r2SCAN meta-GGA run on Y3PdZn2 in P4/mmm finished: mean density of states in a window of roughly ±0.2 eV centred on E_F = 0.627 states/eV per atom
BEEF-vdW run on AuSb in Fm-3m, (1 1 0) facet, 10.0 Å film finished: mean density of states in a window of roughly ±0.2 eV centred on E_F = 0.716 states/eV per atom
DFT (PBEsol) run on BaMg2PtAu in I4mm, (1 0 0) facet, 4.4 Å film (remark: doubtful) finished: mean density of states in a window of roughly ±0.2 eV centred on E_F = 0.622 states/eV per atom
vdW-DF2 run on TiTaSn, (001) film, about 7 Å thick, with Sb for the outermost Sn finished: mean density of states in a window of roughly ±0.2 eV centred on E_F = 0.653 states/eV per atom
DFT-LDA run on MgZrNi2 in Amm2 finished: mean density of states in a window of roughly ±0.2 eV centred on E_F = 0.703 states/eV per atom, ⟨v_F⟩ = 3.081 10⁵ m/s
r2SCAN meta-GGA run on BaIrNiCu in R3m finished: mean density of states in a window of roughly ±0.2 eV centred on E_F = 0.489 states/eV per atom, ⟨v_F⟩ = 3.269 10⁵ m/s
HSEsol run on Y2InN in Cmcm finished: mean density of states in a window of roughly ±0.2 eV centred on E_F = 0.591 states/eV per atom
r2SCAN meta-GGA run on U2Pd2In in P4/mbm finished: mean density of states in a window of roughly ±0.2 eV centred on E_F = 1.185 states/eV per atom, spin polarization around the Fermi energy = 48.20 %, maximum site-projected spin moment = 2.414 μ_B [measured: ordered moment 1.6 μB (for U, 10 K, neutron diffraction)]
DFT (PBEsol) run on HfZrGa2 in I41md, (110) surface, 8.1 Å film finished: mean density of states in a window of roughly ±0.2 eV centred on E_F = 0.875 states/eV per atom
DFT (PBEsol) run on ZrMoSi in Pnma, (100) surface, 3.5 Å film finished: mean density of states in a window of roughly ±0.2 eV centred on E_F = 0.970 states/eV per atom
DFT-LDA run on IrPt2, (10-10) film, about 12 Å thick ({211} on the underlying cubic axes), with Pd for the outermost Pt finished: mean density of states in a window of roughly ±0.2 eV centred on E_F = 1.577 states/eV per atom
r2SCAN+rVV10 run on V4Cr in R-3m, (10-11) facet, 13.8 Å film finished: mean density of states in a window of roughly ±0.2 eV centred on E_F = 1.188 states/eV per atom
r2SCAN+SOC run on Cu3Au-type MgPt3, (1 1 1) facet, 9.0 Å film (remark: doubtful) finished: mean density of states in a window of roughly ±0.2 eV centred on E_F = 0.829 states/eV per atom
DFT (PBEsol) run on RuRh5Al6 in Immm, (0 0 1) facet, 18.9 Å film finished: mean density of states in a window of roughly ±0.2 eV centred on E_F = 0.278 states/eV per atom
r2SCAN+D3(BJ)-ATM run on Pt3Pd2Zn4 in P-3m1 finished: mean density of states in a window of roughly ±0.2 eV centred on E_F = 0.259 states/eV per atom
HSEsol run on Ni3Te2Se4 in C2/m finished: mean density of states in a window of roughly ±0.2 eV centred on E_F = 0.405 states/eV per atom
HSE06 hybrid DFT run on CaMg5Ag2 in Immm, (1 0 0) facet, 9.0 Å film finished: mean density of states in a window of roughly ±0.2 eV centred on E_F = 0.532 states/eV per atom
HSEsol run on IrPtGe4, (110) film, about 8 Å thick (remark: doubtful) finished: mean density of states in a window of roughly ±0.2 eV centred on E_F = 0.346 states/eV per atom
BLYP run on YPt2Si in Pnma, (100) surface, 3.6 Å film (remark: doubtful) finished: mean density of states in a window of roughly ±0.2 eV centred on E_F = 0.591 states/eV per atom
r2SCAN+rVV10 run on Ti2CoZn in P4/mmm, (1 1 0) facet, 6.3 Å film finished: mean density of states in a window of roughly ±0.2 eV centred on E_F = 0.787 states/eV per atom, spin polarization around the Fermi energy = 19.94 %, maximum site-projected spin moment = 1.581 μ_B
DFT (PBEsol) run on Ta2Pd3 in I4/mmm, (1 1 0) facet, 6.0 Å film finished: mean density of states in a window of roughly ±0.2 eV centred on E_F = 0.831 states/eV per atom
HSE06 hybrid DFT run on Pt3In2Sb in Cmcm, (010) surface, 10.6 Å film (remark: doubtful) finished: mean density of states in a window of roughly ±0.2 eV centred on E_F = 0.403 states/eV per atom
BEEF-vdW run on Zr3Rh2NiGa3 in P-62m, (10-10) facet, 18.5 Å film finished: mean density of states in a window of roughly ±0.2 eV centred on E_F = 0.647 states/eV per atom
r2SCAN+rVV10 run on ZrAgAl in P63/mmc finished: mean density of states in a window of roughly ±0.2 eV centred on E_F = 0.847 states/eV per atom